formula & space group & case & theory & remark & result & experiment \\
\hline
strontia & P$\bar{3}$m1, trigonal & - & r2SCAN & - & mean atomic volume 17.1 Å³/atom & SrO (Fm-3m): volume = 14.99 Å³/atom (diffraction) \\
CeZnV2O8 & C2/m & - & HSE06 & - & computed min. direct gap 3.60 eV; ρ 4.33 g/cm³; formation energy with respect to competing phases 38 meV per atom & - \\
AcTe2 & P21/c & - & r2SCAN+rVV10 & - & G-modulus 29 GPa; elastic modulus (E) 73 GPa & - \\
ScHfOs$_{2}$ & Fm$\bar{3}$m, cubic & - & PBEsol & - & bulk elastic modulus 214 GPa & - \\
Ba6Al2Se9 & I4/m & neutral Se vacancy & r2SCAN+rVV10 & - & total magnetic moment change ΔM upon vacancy formation 0.00 μB & - \\
Cu$_{5}$Au$_{3}$Te & P4/nmm, tetragonal & (0 0 1) face, slab: large & r2SCAN & - & meta-GGA (r2SCAN) adsorption energy for *H 0.63 eV; adsorption energy of CO calculated with the r²SCAN functional -0.90 eV; ΔE(H*) − ΔE(CO*) computed with r2SCAN 1.53 eV & - \\
half-Heusler YAuSn & F$\bar{4}$3m, cubic & (1 0 0) face & r2SCAN & - & E$_{vac}$ − E$_{VBM}$ 3.73 eV & - \\
Sr15Ti16SnO48 & Cm & - & HSE06 & - & computed band-gap energy 2.66 eV & - \\
MgFe2Ir4Be & I41/amd & - & r2SCAN & - & G-modulus 118 GPa; elastic modulus (E) 304 GPa & - \\
GeNbVTe4 & P21 & (100) surface & r2SCAN+rVV10 & - & E$_{vac}$ − E$_{VBM}$ 4.63 eV & - \\
HfTiRu2 & P4/mmm & (111) surface, sites: 2 & RPA, on RPBE's structures & - & adsorption energy of CO in the random phase approximation -1.88 eV & - \\
CsLa$_{5}$Ni$_{12}$Ge$_{12}$ & P2/c, monoclinic & - & r2SCAN, for its lowest face & - & specific surface energy 0.39 J m-2; electron work function 0.92 eV & - \\
CdPt$_{3}$O$_{6}$ & Cmmm, orthorhombic & - & DD-RSH-CAM with spin-orbit coupling & - & computed band-gap energy 1.16 eV & - \\
Li$_{2}$H$_{3}$IO$_{6}$ & P6$_{3}$, hexagonal & (10$\bar{1}$0) face & r2SCAN+rVV10 & - & surface formation energy 0.58 J m-2 & - \\
Ba$_{4}$As$_{2}$Br & R$\bar{3}$m, rhombohedral & (0001) face & r2SCAN & on (0001), N next to Ba, H to As and Ba & r2SCAN NH$_{3}$(g) dissociative chemisorption barrier 0.42 eV; r2SCAN activation energy for dissociation of adsorbed NH$_{3}$ 1.00 eV; TS energy for NH$_{3}$ bond scission calculated with the r2SCAN meta-GGA 0.42 eV & - \\
BaAc3SbTe3 & P4/mmm & - & r2SCAN+rVV10 & - & mean atomic volume 38.7 Å³/atom & - \\